Computed values

At the r²SCAN level, the (0001) surface of Pt2Bi3Sb (R-3) (4.0 Å film) shows a calculated electronic band gap of 0.00 eV.
At the PBEsol level, the (10-10) surface of Mg2CdZn3O6 (P31m) (14.9 Å film) shows an average nearest-neighbor distance of 1.956 Å, a geometric slab thickness excluding atomic radii of 13.66 Å and a shortest interatomic distance of 1.866 Å.
At the PBEsol level, the (11-20) facet of PdPtTe2 (P-3m1, trigonal) (10.5 Å film) shows a specific surface energy of 0.64 J/m^2.
According to PBE0@PBE, the (010) surface of SiO2 (Cc) (13.2 Å film) has a calculated minimum direct band gap of 4.304 eV. In experiments on bulk SiO2 (P42/mnm), the optical gap is 8.75 eV (single crystal, 290 K, optical absorption threshold).
At the HSE06@PBE level, ordered CdSe0.5Te0.5 (R3m, rhombohedral) shows a calculated minimum direct band gap of 0.880 eV.
At the PBE0@PBE level, a sheet of AlIn3Se4 (P1) (1 layer) shows a calculated minimum direct band gap of 3.430 eV.
At the HSE06@PBE level, MgZn5O6 (P3m1, trigonal) shows a calculated max. energy gap near E_F of 2.712 eV and a calculated energy of the lowest unoccupied state relative to the highest occupied state of 2.712 eV.
At the PBEsol level, Rb3NaLi4O4 (Pm, monoclinic) shows a volume of 15.7 Å3/atom.